Relaxed structures from a DFT study of interstitial Pt in Cu2O (Pn-3m)

They can include metastable forms and reference structures, such as a clean host or a free molecule. Learned potentials proposed many of the starting structures, and made any amorphous part.

A periodic cell (Cu36O18Pt, charge +4), relaxed in r2SCAN with forces of up to 0.18 eV/Å left:
55
Lattice="0 -4.2466 -8.4931 -8.4931 0 4.2466 -4.2466 8.4931 0" pbc="T T T"
Cu -0.343 -4.014 -8.321
O -3.169 1.057 -7.488
Cu -6.233 -0.071 -6.397
Cu -4.166 2.163 -6.402
Cu -6.355 4.25 -6.368
Cu -4.291 -2.176 -6.305
Cu -2.215 0.071 -6.293
O -9.409 3.016 -5.464
O -5.179 3.265 -5.325
O -5.264 -1.058 -5.213
O -1.218 -0.935 -5.139
Cu -10.424 1.761 -4.418
Cu -8.147 4.051 -4.404
Cu -6.296 2.204 -4.307
Cu -8.467 0.01 -4.243
Cu -4.174 0.028 -4.224
Pt -10.619 4.246 -4.225
Cu -4.155 4.29 -4.174
Cu -2.238 -2.049 -4.115
Cu -6.517 -1.763 -4.054
O -7.447 1.2 -3.263
O -7.491 5.264 -3.154
O -3.153 1.086 -3.135
O -7.566 -2.988 -3.016
Cu -4.373 -2.156 -2.164
Cu -6.441 0.087 -2.183
Cu -2.085 0.001 -2.119
Cu -4.23 2.135 -2.111
Cu -8.526 2.184 -2.125
Cu -6.408 4.244 -2.09
Cu -4.124 6.418 -2.033
Cu -8.685 -2.015 -1.932
Cu -10.788 4.468 -1.763
O -5.425 -1.046 -1.137
O -5.302 3.187 -1.086
O -9.608 3.228 -1.046
O -5.256 7.484 -1.042
Cu -4.318 -0.042 -0.052
Cu -6.245 6.306 -0.061
Cu -6.385 2.14 -0.046
Cu -8.398 4.135 -0.019
Cu -4.275 4.242 0.003
Cu -10.64 6.378 0.017
Cu -8.559 0.121 0.055
Cu -10.58 2.145 0.065
Cu -2.177 2.06 0.071
O -7.248 5.17 0.952
O -3.286 0.987 1.086
O -7.355 1.053 1.063
O -11.573 5.299 1.185
Cu -6.181 -0.182 1.788
Cu -8.274 6.239 2.007
Cu -8.426 2.085 2.156
Cu -10.529 4.172 2.212
O -9.508 3.068 3.288

A periodic cell (Cu36O18Pt, charge +2), relaxed in r2SCAN:
55
Lattice="0 -4.2466 -8.4931 -8.4931 0 4.2466 -4.2466 8.4931 0" pbc="T T T"
O -3.236 1.227 -7.602
Cu -4.192 2.494 -6.624
Cu -2.357 0.18 -6.381
Cu -4.274 -1.972 -6.292
Cu -6.383 4.438 -6.27
O -9.306 2.947 -5.521
O -1.378 -0.896 -5.256
O -5.226 3.362 -5.342
O -5.28 -0.896 -5.217
Cu -10.512 2.017 -4.473
Cu -8.374 -0.029 -4.264
Cu -6.27 2.254 -4.305
Cu -8.555 4.145 -4.327
Cu -2.366 -2.066 -4.233
Cu -4.216 0.169 -4.189
Cu -2.17 2.097 -4.236
Cu -4.072 4.248 -4.217
Pt -11.283 4.41 -4.24
Cu -6.322 -1.693 -3.935
O -7.314 1.126 -3.291
O -7.573 5.236 -3.212
O -3.192 1.171 -3.052
O -7.215 -2.693 -2.664
Cu -2.184 -0.118 -2.247
Cu -8.45 2.058 -2.205
Cu -6.493 4.174 -2.156
Cu -4.07 6.241 -2.216
Cu -4.26 -2.095 -2.119
Cu -6.319 0.113 -2.103
Cu -8.686 -1.904 -1.966
Cu -4.302 2.194 -2.035
Cu -10.604 4.413 -1.791
O -5.348 7.203 -1.367
O -9.596 3.011 -1.145
O -5.272 -0.989 -1.046
O -5.429 3.189 -1.006
Cu -6.364 6.121 -0.313
Cu -8.474 4.02 -0.118
Cu -4.308 4.304 -0.052
Cu -8.611 -0.027 0.024
Cu -4.233 0.064 0.024
Cu -6.443 2.046 0.033
Cu -10.447 6.325 0.021
Cu -0.997 -0.064 0.094
Cu -2.108 2.133 0.129
O -7.324 5.072 0.827
O -7.376 0.845 1.074
O -11.395 5.174 1.108
O -3.285 1.158 1.156
Cu -8.319 6.116 1.925
Cu -6.24 -0.297 1.951
Cu -6.316 4.19 2.049
Cu -10.401 4.065 2.187
Cu -8.334 1.789 2.36
O -9.394 2.999 3.297

A periodic cell (Cu36O18Pt, charge +2, atomic moments summing to 2.1 μB), relaxed in r2SCAN with forces of up to 0.16 eV/Å left:
55
Lattice="0 -4.2466 -8.4931 -8.4931 0 4.2466 -4.2466 8.4931 0" pbc="T T T"
Cu -0.344 -4.033 -8.293
O -3.179 1.071 -7.496
Cu -4.169 2.198 -6.427
Cu -6.364 4.257 -6.377
Cu -4.32 -2.182 -6.313
Cu -2.217 0.079 -6.308
O -9.403 3.001 -5.478
O -5.314 -1.042 -5.252
O -5.188 3.277 -5.333
O -1.219 -0.913 -5.146
Cu -10.436 1.777 -4.43
Cu -8.138 4.036 -4.434
Cu -6.294 2.205 -4.313
Pt -10.609 4.281 -4.261
Cu -2.214 -2.075 -4.153
Cu -8.485 0 -4.23
Cu -4.235 0.036 -4.241
Cu -2.124 2.132 -4.207
Cu -4.155 4.292 -4.177
Cu -6.542 -1.748 -4.052
O -7.445 1.196 -3.276
O -3.17 1.059 -3.155
O -7.465 5.243 -3.188
O -7.579 -2.986 -3.006
Cu -4.349 -2.181 -2.201
Cu -6.434 0.09 -2.194
Cu -8.555 2.192 -2.188
Cu -2.097 0.005 -2.112
Cu -4.23 2.118 -2.123
Cu -6.365 4.238 -2.131
Cu -4.102 6.417 -2.069
Cu -8.688 -1.966 -1.972
Cu -10.796 4.453 -1.787
O -5.396 -1.056 -1.181
O -9.631 3.197 -1.074
O -5.293 3.182 -1.093
O -5.225 7.494 -1.07
Cu -4.312 -0.056 -0.068
Cu -8.447 4.168 -0.079
Cu -6.257 6.333 -0.113
Cu -6.361 2.135 -0.038
Cu -4.26 4.235 -0.009
Cu -10.585 6.364 -0.009
Cu -8.543 0.103 0.072
Cu -2.196 2.052 0.071
O -7.272 5.188 0.884
O -3.307 0.983 1.088
O -7.352 1.065 1.066
O -11.543 5.297 1.159
Cu -6.192 -0.209 1.764
Cu -8.304 6.265 1.932
Cu -6.28 4.208 2.063
Cu -8.416 2.058 2.205
Cu -10.523 4.157 2.196
O -9.523 3.059 3.294

A periodic cell (Cu36O18Pt), relaxed in r2SCAN with forces of up to 0.10 eV/Å left:
55
Lattice="0 -4.2466 -8.4931 -8.4931 0 4.2466 -4.2466 8.4931 0" pbc="T T T"
Cu -0.281 -4.071 -8.306
O -3.17 1.076 -7.497
Cu -4.165 2.203 -6.432
Cu -6.361 4.236 -6.392
Cu -2.206 0.082 -6.314
Cu -4.411 -2.266 -6.23
O -9.41 2.992 -5.53
O -5.194 3.254 -5.328
O -5.367 -1.03 -5.24
O -1.23 -0.911 -5.137
Cu -8.067 3.997 -4.489
Cu -10.457 1.842 -4.435
Cu -6.293 2.164 -4.312
Pt -10.497 4.384 -4.281
Cu -8.537 0.029 -4.204
Cu -4.267 0.019 -4.238
Cu -2.143 2.112 -4.19
Cu -4.153 4.262 -4.175
Cu -2.192 -2.105 -4.148
Cu -6.632 -1.688 -4.022
O -3.186 1.02 -3.155
O -7.463 1.211 -3.243
O -7.443 5.214 -3.188
O -7.611 -3.002 -2.98
Cu -4.364 -2.207 -2.233
Cu -6.45 0.101 -2.16
Cu -8.579 2.228 -2.185
Cu -2.098 -0.01 -2.111
Cu -4.23 2.09 -2.116
Cu -6.321 4.236 -2.139
Cu -4.095 6.413 -2.095
Cu -8.62 -1.879 -1.968
Cu -10.816 4.429 -1.781
O -5.365 -1.05 -1.199
O -5.273 3.173 -1.082
O -5.197 7.497 -1.095
O -9.647 3.19 -1.032
Cu -4.302 -0.042 -0.066
Cu -8.461 4.195 -0.081
Cu -6.218 6.342 -0.13
Cu -6.364 2.148 -0.031
Cu -4.218 4.237 -0.034
Cu -10.571 6.369 -0.026
Cu -8.546 0.098 0.072
Cu -2.207 2.044 0.087
O -7.248 5.2 0.852
O -3.327 0.995 1.12
O -7.384 1.097 1.054
O -11.539 5.29 1.138
Cu -6.225 -0.206 1.726
Cu -8.261 6.264 1.935
Cu -6.284 4.221 2.051
Cu -8.43 2.048 2.241
Cu -10.527 4.154 2.187
O -9.546 3.061 3.306

A periodic cell (Cu36O18Pt, charge +1, atomic moments summing to 1 μB), relaxed in r2SCAN:
55
Lattice="0 -4.2466 -8.4931 -8.4931 0 4.2466 -4.2466 8.4931 0" pbc="T T T"
O -3.227 1.227 -7.604
Cu -4.187 2.509 -6.642
Cu -2.329 0.182 -6.395
Cu -4.303 -1.975 -6.272
Cu -6.387 4.448 -6.273
O -9.288 2.943 -5.526
O -5.229 3.365 -5.352
O -5.287 -0.878 -5.203
O -1.388 -0.896 -5.246
Cu -10.491 2.01 -4.475
Cu -8.381 -0.03 -4.268
Cu -6.264 2.244 -4.319
Cu -8.566 4.156 -4.325
Cu -2.355 -2.08 -4.219
Cu -4.227 0.184 -4.166
Cu -2.142 2.103 -4.229
Cu -4.085 4.251 -4.213
Pt -11.322 4.394 -4.241
Cu -6.315 -1.71 -3.933
O -7.314 1.123 -3.301
O -7.573 5.23 -3.2
O -3.186 1.192 -3.051
O -7.24 -2.693 -2.67
Cu -2.185 -0.107 -2.251
Cu -8.454 2.065 -2.232
Cu -6.472 4.17 -2.163
Cu -4.068 6.232 -2.215
Cu -4.261 -2.097 -2.112
Cu -6.309 0.124 -2.109
Cu -8.712 -1.915 -1.963
Cu -4.299 2.2 -2.024
Cu -10.58 4.437 -1.807
O -5.361 7.197 -1.389
O -9.596 3.014 -1.163
O -5.274 -0.981 -1.045
O -5.429 3.187 -0.992
Cu -6.35 6.126 -0.301
Cu -8.479 4.018 -0.127
Cu -8.618 -0.019 0.022
Cu -4.228 0.065 0.028
Cu -6.433 2.03 0.041
Cu -4.298 4.284 -0.027
Cu -10.433 6.319 0.025
Cu -1.038 -0.056 0.081
Cu -2.125 2.146 0.141
O -7.32 5.062 0.817
O -7.377 0.835 1.077
O -11.392 5.168 1.107
O -3.304 1.17 1.168
Cu -8.305 6.108 1.919
Cu -6.232 -0.302 1.957
Cu -6.31 4.199 2.049
Cu -10.383 4.06 2.172
Cu -8.34 1.77 2.369
O -9.401 2.99 3.3

A periodic cell (Cu36O18Pt, charge +3, atomic moments summing to 1 μB), relaxed in r2SCAN with forces of up to 0.18 eV/Å left:
55
Lattice="0 -4.2466 -8.4931 -8.4931 0 4.2466 -4.2466 8.4931 0" pbc="T T T"
Cu -0.338 -4.021 -8.298
O -3.169 1.055 -7.486
Cu -6.234 -0.057 -6.399
Cu -4.151 2.182 -6.406
Cu -6.352 4.251 -6.363
Cu -4.301 -2.187 -6.304
Cu -2.218 0.053 -6.301
O -9.401 3.011 -5.462
O -5.172 3.271 -5.323
O -5.272 -1.057 -5.222
O -1.216 -0.931 -5.135
Cu -10.429 1.757 -4.429
Cu -8.143 4.054 -4.414
Cu -6.289 2.207 -4.308
Cu -8.468 0.004 -4.244
Cu -4.194 0.033 -4.223
Pt -10.615 4.247 -4.225
Cu -4.156 4.3 -4.168
Cu -2.233 -2.053 -4.12
Cu -6.515 -1.759 -4.044
O -7.439 1.196 -3.272
O -7.492 5.268 -3.158
O -3.161 1.082 -3.137
O -7.566 -2.986 -3.012
Cu -4.38 -2.159 -2.166
Cu -6.44 0.09 -2.18
Cu -8.534 2.187 -2.162
Cu -2.105 0.012 -2.096
Cu -4.233 2.136 -2.112
Cu -6.392 4.255 -2.107
Cu -4.123 6.429 -2.027
Cu -8.687 -2.005 -1.94
Cu -10.775 4.468 -1.752
O -5.424 -1.046 -1.136
O -5.303 3.194 -1.089
O -9.603 3.205 -1.05
O -5.258 7.494 -1.036
Cu -4.312 -0.049 -0.051
Cu -6.254 6.32 -0.06
Cu -6.366 2.132 -0.046
Cu -8.416 4.151 -0.033
Cu -4.27 4.237 0.005
Cu -10.633 6.374 0.02
Cu -8.548 0.101 0.074
Cu -10.597 2.148 0.064
Cu -2.18 2.051 0.073
O -7.252 5.17 0.942
O -3.287 0.981 1.092
O -7.353 1.063 1.063
O -11.573 5.305 1.194
Cu -6.187 -0.193 1.776
Cu -8.268 6.239 2.005
Cu -8.419 2.069 2.181
Cu -10.529 4.163 2.208
O -9.513 3.061 3.291

A periodic cell (Cu36O18Pt, charge +1, atomic moments summing to 1 μB), relaxed in r2SCAN:
55
Lattice="0 -4.2466 -8.4931 -8.4931 0 4.2466 -4.2466 8.4931 0" pbc="T T T"
O -2.999 1.232 -7.459
Cu -2.136 0.005 -6.358
Cu -4.034 -2.165 -6.319
Cu -4.15 2.108 -6.325
Cu -6.195 4.096 -6.214
O -9.57 3.473 -5.483
O -5.169 -1.014 -5.425
O -1.236 -1.202 -5.261
O -5.236 2.972 -5.119
Cu -6.327 -2.006 -4.404
Cu -10.541 2.366 -4.354
Cu -4.084 -0.026 -4.316
Cu -4.203 4.245 -4.259
Cu -8.669 0.063 -4.174
Cu -8.495 4.294 -4.22
Cu -2.185 -2.306 -4.091
Cu -6.437 2.054 -4.085
O -7.554 -2.946 -3.415
O -3.016 0.928 -3.152
O -7.633 1.104 -3.074
O -7.429 5.117 -2.948
Cu -4.013 2.238 -2.316
Cu -10.855 4.454 -2.285
Cu -8.612 -2.081 -2.184
Cu -8.754 2.267 -2.168
Cu -4.31 6.327 -2.108
Cu -8.44 6.395 -2.069
Cu -2.141 -0.231 -1.997
Cu -6.459 0.329 -1.839
Cu -6.867 3.784 -1.587
O -4.951 3.579 -1.462
O -9.89 3.367 -1.183
O -5.209 -0.873 -1.117
O -5.37 7.2 -0.852
Cu -3.996 4.512 -0.185
Cu -10.575 6.532 -0.133
Cu -10.521 2.074 0.002
Cu -5.15 2.254 -0.039
Cu -8.761 4.293 -0.022
Cu -4.34 8.459 0.046
Cu -4.068 0.006 0.055
Pt -7.59 1.925 0.074
Cu -2.171 2.211 0.053
Cu -6.497 6.191 0.188
Cu -8.755 -0.362 0.326
O -11.686 5.491 0.91
O -2.93 0.951 1.188
O -7.639 5.153 1.183
O -7.863 0.445 1.724
Cu -5.934 0.539 1.658
Cu -6.469 3.789 1.8
Cu -10.655 4.419 2.02
Cu -8.6 6.417 2.133
Cu -8.715 1.936 2.432
O -9.703 3.321 3.161

A periodic cell (Cu36O18Pt), relaxed in r2SCAN with forces of up to 0.37 eV/Å left:
55
Lattice="0 -4.2466 -8.4931 -8.4931 0 4.2466 -4.2466 8.4931 0" pbc="T T T"
O -3.055 1.058 -7.25
Cu -6.451 4.278 -6.495
Cu -1.942 -0.084 -6.376
Cu -4.294 -2.181 -6.344
Cu -6.309 -0.03 -6.343
Cu -4.246 2.095 -6.274
O -0.914 -1.196 -5.386
O -9.602 3.148 -5.41
O -5.434 3.2 -5.41
O -5.406 -1.212 -5.243
Cu -2.122 -2.191 -4.387
Cu -8.546 4.223 -4.351
Cu -4.361 4.263 -4.351
Cu -6.467 -2.327 -4.252
Cu -4.435 0.052 -4.329
Cu -6.417 2.131 -4.283
Cu -8.46 0.039 -4.232
Cu -10.05 2.074 -3.898
O -3.515 1.452 -3.554
O -7.501 -3.488 -3.278
O -7.433 5.24 -3.302
O -7.341 1.016 -3.143
Cu -2.53 0.398 -2.446
Pt -4.579 6.637 -2.422
Cu -8.447 -2.324 -2.218
Cu -4.41 2.335 -2.2
Cu -10.523 4.139 -2.197
Cu -8.483 6.287 -2.224
Cu -6.299 -0.065 -2.1
Cu -6.308 4.395 -2.052
Cu -8.337 2.108 -2.037
O -1.571 -0.638 -1.33
O -5.239 -1.162 -1.09
O -9.35 3.293 -1.042
O -5.339 3.254 -0.918
Cu -3.82 6.132 -0.31
Cu -0.25 0.081 -0.23
Cu -6.429 6.537 -0.154
Cu -8.489 0.018 -0.076
Cu -4.257 -0.005 -0.057
Cu -2.149 2.228 -0.064
Cu -10.628 2.363 -0.112
Cu -8.291 4.37 0.01
Cu -10.608 6.33 -0.049
Cu -6.435 2.162 0.062
Cu -4.153 3.91 0.38
O -11.768 5.32 0.937
O -3.234 1.141 0.957
O -7.554 1.13 1.074
O -7.223 5.413 1.093
Cu -6.614 -0.128 2.102
Cu -8.588 2.247 2.099
Cu -8.418 6.432 2.068
Cu -10.739 4.399 2.156
O -9.602 3.355 3.161

A periodic cell (Cu36O18Pt, charge +2, atomic moments summing to 2.1 μB), relaxed in r2SCAN with forces of up to 0.29 eV/Å left:
55
Lattice="0 -4.2466 -8.4931 -8.4931 0 4.2466 -4.2466 8.4931 0" pbc="T T T"
O -3.061 1.045 -7.253
Cu -6.439 4.274 -6.49
Cu -1.951 -0.096 -6.373
Cu -6.309 -0.019 -6.359
Cu -4.29 -2.165 -6.341
Cu -4.233 2.09 -6.255
O -0.914 -1.196 -5.375
O -9.565 3.143 -5.393
O -5.42 3.206 -5.4
O -5.395 -1.185 -5.25
Cu -2.093 -2.201 -4.36
Cu -4.326 4.262 -4.361
Cu -6.455 -2.295 -4.257
Cu -4.43 0.081 -4.33
Cu -6.41 2.115 -4.303
Cu -8.516 4.23 -4.334
Cu -8.472 0.007 -4.239
Cu -10.097 2.052 -3.944
O -3.513 1.46 -3.52
O -7.497 -3.461 -3.298
O -7.433 5.274 -3.273
O -7.373 1.026 -3.17
Cu -2.522 0.403 -2.423
Pt -4.542 6.618 -2.439
Cu -8.443 -2.308 -2.224
Cu -4.439 2.331 -2.186
Cu -10.539 4.127 -2.227
Cu -8.496 6.322 -2.205
Cu -6.335 -0.046 -2.114
Cu -8.375 2.099 -2.062
Cu -6.277 4.461 -2.045
O -1.531 -0.654 -1.353
O -5.269 -1.127 -1.095
O -9.373 3.283 -1.062
O -5.364 3.275 -0.923
Cu -3.872 6.162 -0.267
Cu -0.278 0.098 -0.203
Cu -6.452 6.577 -0.153
Cu -4.276 0.005 -0.05
Cu -10.641 2.37 -0.102
Cu -8.469 -0.019 -0.048
Cu -2.151 2.209 -0.046
Cu -8.316 4.349 0.001
Cu -10.606 6.35 -0.039
Cu -6.436 2.159 0.072
Cu -4.152 3.917 0.348
O -11.736 5.305 0.946
O -3.244 1.128 0.975
O -7.521 1.082 1.089
O -7.234 5.404 1.056
Cu -6.605 -0.186 2.115
Cu -8.567 2.228 2.069
Cu -10.702 4.365 2.145
Cu -8.414 6.412 2.057
O -9.594 3.302 3.153

A periodic cell (Cu36O18Pt, charge +1, atomic moments summing to 1 μB), relaxed in r2SCAN with forces of up to 0.33 eV/Å left:
55
Lattice="0 -4.2466 -8.4931 -8.4931 0 4.2466 -4.2466 8.4931 0" pbc="T T T"
O -3.053 1.053 -7.256
Cu -6.434 4.269 -6.484
Cu -1.949 -0.089 -6.371
Cu -6.304 -0.023 -6.357
Cu -4.302 -2.188 -6.326
Cu -4.22 2.095 -6.253
O -0.922 -1.201 -5.376
O -9.56 3.141 -5.414
O -5.409 3.207 -5.397
O -5.404 -1.196 -5.244
Cu -6.462 -2.31 -4.253
Cu -2.089 -2.207 -4.346
Cu -4.44 0.068 -4.323
Cu -6.411 2.124 -4.301
Cu -8.52 4.224 -4.343
Cu -4.342 4.268 -4.333
Cu -8.47 0.014 -4.247
Cu -10.106 2.055 -3.964
O -3.517 1.459 -3.537
O -7.494 -3.471 -3.281
O -7.439 5.263 -3.275
O -7.37 1.027 -3.176
Cu -2.529 0.419 -2.424
Pt -4.546 6.641 -2.435
Cu -8.432 -2.308 -2.213
Cu -4.254 -2.171 -2.217
Cu -4.43 2.339 -2.194
Cu -10.523 4.135 -2.215
Cu -6.333 -0.047 -2.122
Cu -8.37 2.103 -2.065
Cu -6.29 4.439 -2.05
O -1.538 -0.632 -1.348
O -5.264 -1.124 -1.1
O -9.361 3.286 -1.057
O -5.358 3.271 -0.921
Cu -3.9 6.129 -0.274
Cu -0.247 0.095 -0.219
Cu -8.486 0.013 -0.074
Cu -4.265 -0.001 -0.052
Cu -10.62 2.339 -0.117
Cu -10.604 6.335 -0.066
Cu -6.439 6.596 -0.147
Cu -2.171 2.213 -0.048
Cu -8.302 4.357 -0.001
Cu -6.445 2.169 0.069
Cu -4.155 3.889 0.382
O -11.734 5.32 0.947
O -3.244 1.123 0.985
O -7.21 5.406 1.049
O -7.53 1.097 1.086
Cu -6.621 -0.184 2.119
Cu -8.58 2.232 2.081
Cu -8.391 6.404 2.056
Cu -10.721 4.382 2.163
O -9.608 3.31 3.16

A periodic cell (Cu36O18Pt, charge +2, atomic moments summing to 2.1 μB), relaxed in r2SCAN with forces of up to 0.35 eV/Å left:
55
Lattice="0 -4.2466 -8.4931 -8.4931 0 4.2466 -4.2466 8.4931 0" pbc="T T T"
O -3.053 1.051 -7.254
Cu -6.425 4.266 -6.481
Cu -1.953 -0.102 -6.376
Cu -6.307 -0.014 -6.368
Cu -4.288 -2.173 -6.335
Cu -4.21 2.097 -6.237
O -0.914 -1.201 -5.376
O -9.56 3.15 -5.385
O -5.401 3.21 -5.386
O -5.395 -1.181 -5.258
Cu -2.091 -2.2 -4.351
Cu -6.453 -2.291 -4.262
Cu -8.477 -0.006 -4.251
Cu -4.428 0.081 -4.336
Cu -6.408 2.117 -4.307
Cu -8.51 4.231 -4.322
Cu -4.305 4.265 -4.346
Cu -10.128 2.046 -3.973
O -3.514 1.459 -3.521
O -7.493 -3.458 -3.302
O -7.432 5.28 -3.263
O -7.387 1.029 -3.19
Cu -2.525 0.404 -2.423
Pt -4.536 6.626 -2.431
Cu -8.445 -2.311 -2.227
Cu -4.257 -2.162 -2.204
Cu -4.439 2.33 -2.187
Cu -10.54 4.131 -2.223
Cu -6.348 -0.041 -2.133
Cu -8.382 2.103 -2.076
Cu -6.267 4.467 -2.043
O -1.535 -0.65 -1.35
O -5.282 -1.113 -1.106
O -9.373 3.281 -1.063
O -5.357 3.279 -0.922
Cu -0.28 0.099 -0.2
Cu -3.934 6.155 -0.246
Cu -6.481 6.586 -0.158
Cu -8.459 -0.03 -0.052
Cu -10.639 2.373 -0.095
Cu -4.286 0.005 -0.047
Cu -2.156 2.197 -0.034
Cu -8.317 4.347 -0.001
Cu -10.606 6.361 -0.04
Cu -6.429 2.158 0.063
Cu -4.145 3.906 0.358
O -3.244 1.111 0.987
O -11.722 5.316 0.96
O -7.509 1.077 1.077
O -7.243 5.408 1.055
Cu -6.581 -0.178 2.106
Cu -8.561 2.214 2.059
Cu -10.693 4.358 2.147
Cu -8.417 6.416 2.06
O -9.596 3.276 3.149

A periodic cell (Cu80O40Pt), relaxed in r2SCAN with forces of up to 0.12 eV/Å left:
121
Lattice="4.2466 8.4931 8.4931 8.4931 -4.2466 8.4931 4.2466 8.4931 -8.4931" pbc="T T T"
Cu 6.387 6.398 -4.235
Cu 6.364 10.564 -4.238
O 5.27 9.523 -3.196
O 5.327 5.334 -3.149
Cu 8.348 6.579 -2.193
Cu 6.367 4.234 -2.108
Cu 4.233 6.39 -2.12
Cu 6.325 8.534 -2.062
Cu 8.461 10.706 -2.052
Cu 6.465 12.884 -2.041
O 3.113 3.148 -1.036
O 7.371 7.507 -0.948
O 7.445 11.738 -0.935
Cu 12.521 4.35 -0.18
Cu 8.816 14.593 -0.181
Cu 2.073 2.008 -0.033
Cu 4.239 4.157 0.01
Cu 8.451 4.266 -0.017
Cu 6.378 6.319 0.039
Cu 10.565 6.436 -0.037
Cu 4.255 8.48 -0.005
Cu 6.392 10.602 0.036
Cu 8.514 8.5 0.089
Cu 10.635 10.624 0.079
Cu 8.642 12.317 0.397
O 1.019 0.876 0.963
O 9.553 5.316 1.02
O 5.363 1.008 1.07
O 5.351 5.183 1.052
O 5.352 9.49 1.067
O 9.645 9.492 1.149
O 9.731 13.695 1.295
Cu 10.627 4.225 2.05
Cu 2.122 -0.1 2.064
Cu 4.289 2.048 2.139
Cu 8.644 2.083 2.121
Cu 2.189 4.148 2.102
Cu 6.439 4.16 2.125
Cu 12.772 6.214 2.068
Cu 4.295 6.291 2.069
Cu 8.527 6.349 2.134
Cu 6.409 8.45 2.147
Cu 10.727 8.391 2.142
Cu 6.523 12.716 2.162
Cu 8.585 10.531 2.252
Cu 10.767 12.529 2.26
Cu 8.609 14.762 2.341
O 11.659 3.159 3.149
O 3.224 -1.053 3.186
O 3.215 3.095 3.2
O 7.527 3.109 3.173
O 11.782 7.299 3.177
O 7.48 7.406 3.209
O 11.81 11.422 3.283
O 7.496 11.612 3.279
Cu 4.206 0.102 4.243
Cu 4.24 4.214 4.234
Cu 8.505 4.239 4.243
Cu 12.712 4.218 4.225
Cu 10.642 6.326 4.244
Cu 6.378 6.366 4.241
Cu 12.797 8.397 4.25
Cu 12.69 12.775 4.151
Cu 8.597 0.095 4.315
Cu 6.383 2.168 4.262
Cu 10.602 2.176 4.291
Cu 8.505 8.453 4.309
Cu 6.367 10.602 4.315
Cu 8.527 12.706 4.333
Cu 10.648 10.487 4.353
O 13.524 14.185 4.981
O 5.242 1.188 5.314
O 5.258 5.338 5.263
O 9.514 5.343 5.312
O 13.804 9.529 5.277
O 5.234 9.577 5.322
O 9.553 1.19 5.436
O 9.526 9.497 5.412
Pt 3.941 6.642 6.133
Cu 14.507 13.146 6.108
Cu 8.424 -2.044 6.325
Cu 12.713 10.564 6.336
Cu 10.583 0.031 6.426
Cu 6.317 0.138 6.37
Cu 8.433 2.245 6.45
Cu 10.584 4.279 6.361
Cu 8.462 6.411 6.374
Cu 12.769 6.385 6.374
Cu 6.179 8.394 6.428
Cu 8.442 10.574 6.428
Cu 6.266 4.369 6.467
Cu 10.653 8.474 6.451
O 15.442 12.098 7.235
O 7.362 -0.974 7.389
O 11.659 3.22 7.409
O 11.681 11.647 7.416
O 7.352 3.295 7.512
O 7.411 7.441 7.464
O 11.796 7.475 7.489
Cu 14.781 10.766 8.363
Cu 8.492 -0.01 8.467
Cu 10.661 2.098 8.467
Cu 8.527 4.286 8.531
Cu 10.739 6.386 8.523
Cu 8.533 8.481 8.475
Cu 12.904 8.531 8.518
Cu 10.641 10.584 8.495
Cu 6.852 6.261 8.82
O 9.656 0.961 9.499
O 9.649 5.328 9.559
O 14.021 9.568 9.56
Cu 10.68 4.205 10.574
Cu 12.857 6.351 10.64
Cu 10.752 8.506 10.601
Cu 8.637 1.956 10.653
Cu 8.605 6.399 10.65
O 11.729 3.124 11.603
O 11.886 7.522 11.663
Cu 10.639 6.568 12.609
Cu 10.623 2.074 12.66
Cu 12.724 4.255 12.686
